Calculated properties

* MgLaAuGa in F-43m, cubic: PBEsol (remark: without LO-TO splitting) highest Γ-point phonon frequency 187 1/cm
* K2SrSnS4 in I-42m, tetragonal: r2SCAN+D3(BJ) calculated smallest valence-to-conduction band gap at the same k-point 3.012 eV
* TaMoZn4 in F-43m, cubic, on the lattice of ZrMoZn4: HSE06 calculated bandgap energy 0.00 eV
* Ba4BiAsO8 in Cmmm, orthorhombic, -0.75% uniaxial strain along [100]: r2SCAN elastic strain energy 0.394 meV atom⁻¹, uniaxial normal stress (compression negative) -1.012 GPa
* AgCu2Sn2 in P-6m2: PBEsol lowest zone-center optical phonon frequency (negative if imaginary) -49.90 1/cm
* Mg4HgSTe4 in R3m, rhombohedral: LDA atomic volume 31.0 A^3/atom
* SnPb4Si3 in Amm2, orthorhombic: MACE-MPA-0 (machine-learned potential) B0 36 GPa
* InGaP2 in Cmmm, orthorhombic: r2SCAN+D3(BJ)-ATM static relative permittivity 11.2
* Mg4ZnS5 in R3m, rhombohedral: LDA directionally averaged hole effective mass (harmonic mean) 0.585 m₀
* HfZrAg2Cu2Al2 in P-4m2, tetragonal: rev-vdW-DF2 electronic DOS in a window of about ±0.2 eV centered on the Fermi energy 0.349 states/eV per atom
* Ba2O8IBr3 in C2: PBEsol CBM effective mass 0.65 m₀
* YLuH4S4Cl2 in Pm, monoclinic: HSE06 calculated bandgap energy 3.36 eV
* B7N4As3 in I-4m2, tetragonal, on the lattice of B7N4P3: optB88-vdW (remark: doubtful: the gap is so narrow that the bands may be crossed or inverted) calculated bandgap energy 0.06 eV
* Li2TiTeO6 in Fm-3m, cubic: LDA CBM effective mass 0.46 m₀
* ZrTiO4 in I41md, tetragonal: r2SCAN (remark: doubtful: two programs disagree under PBEsol) lowest zone-center optical phonon frequency (negative if imaginary) 31.58 1/cm
* MgLa2TiO6 in R-3, rhombohedral: SOGGA enthalpy of formation -3.32 eV/atom
* MgTiPdIn in P4mm, tetragonal: LAK (remark: doubtful) mean Fermi speed 3.247 10⁵ m/s
* magnesite (MgCO3), at 5 GPa: PBEsol G_Hill 75.05 GPa, Hill Young's modulus EH 190.4 GPa, elastic stiffness constant C11 296.4 GPa, elastic stiffness constant C12 94.18 GPa, elastic stiffness constant C13 80.95 GPa [experiment: MgCO3 (R-3c) at ambient pressure: C11 259 GPa (ultrasonic), C13 61 GPa (Brillouin scattering); MgCO3 (magnesite, R-3c) at ambient pressure: shear modulus 68 GPa (single crystal, 298 K, isotropic average), Young's modulus 169.7 GPa, C12 75.6 GPa (298 K)]
* KAgTiF6 in P312, trigonal: BLYP calculated bandgap energy 2.74 eV
* CaLa2ZrO6 in R-3: PBEsol lowest zone-center optical phonon frequency (negative if imaginary) 88.74 1/cm
* MnPd5 in P-62m: HISS (remark: not the ground state) electronic DOS in a window of about ±0.2 eV centered on the Fermi energy 0.421 states/eV per atom, electron spin polarization in an energy window around EF -53.94 %, G_Hill 44.10 GPa, Hill Young's modulus EH 120.3 GPa, elastic stiffness constant C11 229.1 GPa, elastic stiffness constant C12 140.7 GPa
* InGa5Sb6 in P31m, trigonal: AM05 atomic volume 29.7 A^3/atom
* SiGeCl4 in Pmn21, orthorhombic, +1% biaxial strain in the (100) plane: mTASK calculated bandgap energy 3.20 eV
* RuIrGa2 in P4/mmm, tetragonal: PET-OMAD-S (machine-learned potential) lowest zone-center optical phonon frequency (negative if imaginary) 101.7 1/cm
* InGaAl2P4 in Amm2, orthorhombic: optPBE-vdW atomic volume 22.3 A^3/atom
* BaLaAuO4 in I4mm, tetragonal: r2SCAN enthalpy of formation -2.10 eV/atom
* Cu2YBiO6 in R3: PBEsol+U (remark: doubtful: the run may have ended in a false, metastable or unconverged electronic or spin state) maximum spin magnetic moment on a single atom 0.033 μ_B
* GaAl2P2As in I-4m2, tetragonal, +1.5% biaxial strain in the (001) plane: r2SCAN elastic strain energy 3.853 meV atom⁻¹, average in-plane stress (tensile positive) 1.949 GPa
* Ga5PAs3Sb in R3m, rhombohedral, +2.25% uniaxial strain along [11-20]: GFN1-xTB (tight binding) lowest zone-center optical phonon frequency (negative if imaginary) 25.12 1/cm
* BaSnF4 in P4/mmm, tetragonal: PBEsol mass density 5.203 g/cc, average nearest-neighbor distance 2.552 Å, a-axis length 4.218 Å, unit-cell edge length c 5.957 Å, avg. NN distance at the Sn site (8 neighbors) 2.537 Å [experiment: BaSnF4 (tetragonal, P4/nmm): density 5.15 g/cm³ (X-ray density)]
* MgZn3S3Se in R3m, rhombohedral: LDA atomic volume 20.3 A^3/atom
* PbZn3Te4 in P-43m, cubic: HSE06 (remark: without LO-TO splitting) highest Γ-point phonon frequency 155 1/cm